First-principles data

Within GGA-PBEsol, V2CO in I41/amd (remark: without LO-TO splitting) is found to have a highest optical phonon frequency at Γ of 725 cm^-1.
B20 nickel monosilicide (+1.2% [001] uniaxial strain) was studied in PET-MAD-S 1.6 (machine-learned potential) (remark: without LO-TO splitting), where its highest optical phonon frequency at Γ equals 385 cm^-1. In experiments on NiSi (Pnma), the highest zone-centre phonon is 398 cm⁻¹ (film, Raman scattering at room temperature).
Within r²SCAN, Cu2O in Pn-3m (+0.75% uniaxial strain along [111]) (remark: without LO-TO splitting) is found to have a highest optical phonon frequency at Γ of 648 cm^-1. Experimentally, unstrained Cu2O (Pn-3m) has a highest zone-centre phonon of 79 meV (Γ4- (Γ15-) mode).
Within MACE-MPA-0 (machine-learned potential), the sodium lithium cadmium oxide NaLiCdO2 in C2/m (+2.25% equibiaxial strain in (001)) (remark: without LO-TO splitting) is found to have a highest optical phonon frequency at Γ of 511 cm^-1.